Calculations on ordered Mg0.1Cd0.1Zn0.8O (P3m1) (+2% uniaxial strain along [1-100]) with MACE-MPA-0 (machine-learned potential) yield an average volume per atom of 12.9 Å3/atom.

With SCAN, we obtain for Ta2VTiSi4 (Pmm2) (+4.5% shear strain between [010] and [001]) a density of electronic states g(E) within roughly 0.2 eV on either side of the Fermi level of 0.431 states/eV per atom.

Calculations on ordered Mg0.5Zn0.5O (P3m1) with revPBE yield a computed energy band gap of 1.90 eV. In the lab, Mg0.5Zn0.5O (alloy) shows a band gap of 4.5 eV (film, metastable solid solution).

Calculations on MnFePd3Ni3 (Amm2) with PET-OMat-S (machine-learned potential) yield a lowest Γ-point phonon frequency excluding acoustic modes (imaginary reported as negative) of 99.93 cm^-1.

Calculations on Mo4SSe7 (Cm) (at 3 GPa) with PBE0@PBE yield a computed smallest direct gap of 2.203 eV.

With SevenNet-l3i5 (machine-learned potential), we obtain for Sn2CSe6 (C222) (remark: doubtful: it relaxed to a cell whose proportions differ from the given one's by over 8%) a ΔHf of 0.20 eV per atom.

Calculations on NiFe (P-6m2) with EAM (force field) yield an average volume per atom of 11.3 Å3/atom. In the lab, NiFe (P4/mmm) shows a volume of 11.49 Å³/atom (diffraction).

With PBEsol, we obtain for BaSrTi2O6 (P4/mmm) (-2.4% uniaxial strain along [110]) a computed smallest direct gap of 1.892 eV. When BaSrTi2O6 (alloy, Pm-3m) is measured, the smallest direct gap is 3.96 eV (film, optical transmittance).

Calculations on zinc-blende indium monobismuthide with LDA yield an average volume per atom of 36.8 Å3/atom. In the lab, InBi (P4/nmm) shows a volume of 29.88 Å³/atom (diffraction).

Calculations on sodium tetrafluoroantimonate(III) (R-3m) with r²SCAN+D3(BJ) (remark: doubtful: it includes the strain energy of another functional's geometry) yield a ΔHf of -2.54 eV per atom.

With PBE+D3, we obtain for ordered In0.5Al0.5P0.5As0.5 (P3m1) a Debye temperature from elastic constants of 323.0 K.

Calculations on Fe3O4 (Fd-3m) with r²SCAN (remark: not the ground state) yield a magnetic moment per atom of 1.42 μB/atom. In the lab, it shows a saturation moment per atom of 0.586 μB (approximate).

With SCAN, we obtain for ordered LuTa0.5Nb0.5O4 (Immm) a computed smallest direct gap of 2.766 eV.

Calculations on LiNbNCl (P-6m2) with MACE-MPA-0 (machine-learned potential) (remark: without LO-TO splitting) yield a highest-frequency Γ mode without LO–TO splitting of 607 cm^-1.

With PET-MAD-S 1.6 (machine-learned potential), we obtain for YSc2In2N5 (I4mm) an average volume per atom of 12.6 Å3/atom.

Calculations on a sheet of Ga6Se5S with GLLB-SC yield an average electron effective mass of 0.19 m_0.

Calculations on AgAuCuBi (P3m1) (on the lattice of AgAuCuSn) with PBEsol yield a mean nearest-neighbour distance of 2.686 Å and an average distance from the Bi site to its 12 nearest neighbors of 2.992 Å.

With HSE06, we obtain for a freestanding sheet of moly disulfide (+4% biaxial strain in its plane) an ionization energy of 6.16 eV.

With LDA, we obtain for HfPt2Se6 (P-3m1) (+1% uniaxial strain along [1-100]) a density of electronic states g(E) within roughly 0.2 eV on either side of the Fermi level of 0.147 states/eV per atom.

Calculations on orthorhombic gadolinium scandium oxide with HSEsol yield a computed energy band gap of 6.00 eV.

Calculations on TiSnS4 (P-3m1) (at 2 GPa) with LDA (VWN) yield a computed energy band gap of 0.00 eV.

Calculations on Sc5NiSb3 (P63/mcm) with PBEsol yield a density of electronic states g(E) within roughly 0.4 eV on either side of the Fermi level of 0.930 states/eV per atom.

Calculations on hcp lanthanum metal (+3% biaxial strain in the (0001) plane) with PBE yield a ⟨vF⟩ of 3.216 10⁵ m/s and a mean biaxial stress (tension positive) of 1.377 GPa.

With AM05, we obtain for OsNi2Si (Fm-3m) a density of electronic states g(E) within roughly 0.2 eV on either side of the Fermi level of 1.066 states/eV per atom and a ⟨vF⟩ of 2.031 10⁵ m/s.

With PBE, we obtain for LaYGa2S6 (R32) (at 15 GPa) an average volume per atom of 18.1 Å3/atom.

Calculations on GeBi4Te7 (P-3m1) (at 3 GPa) with GFN1-xTB (tight binding) yield an average volume per atom of 27.8 Å3/atom.

Calculations on Cr2Fe2Ni (Fmm2) with PBE yield a ΔHf of 0.04 eV per atom.

Calculations on TiTaCo3Al3 (R-3m) with PBEsol yield a computed energy band gap of 0.00 eV.

Calculations on TaSiC2 (P63mc) with MACE-MPA-0 (machine-learned potential) yield a bulk modulus B0 of 165 GPa.

Calculations on tetragonal perovskite barium metatitanate (+2.4% biaxial strain in the (110) plane, other dimensions held) with PBE (remark: doubtful) yield a directional harmonic mean hole mass ⟨1/mh*⟩⁻¹ of 1.348 m_0.

With PET-OMAD-S+D3(BJ) (machine-learned potential), we obtain for Al3P2Sb (P3m1) (on the lattice of Ga3P2Sb) a Voigt–Reuss–Hill shear modulus of 32.65 GPa, a Hill-averaged Young's modulus of 86.11 GPa, an elastic constant C11 of 123.2 GPa, an elastic constant C12 of 60.62 GPa, an elastic constant C13 of 47.89 GPa and an elastic constant C33 of 154.6 GPa.

Calculations on Rb2PbCuBr6 (Fm-3m) with PET-OMat-S (machine-learned potential) (remark: without LO-TO splitting) yield a highest-frequency Γ mode without LO–TO splitting of 160 cm^-1.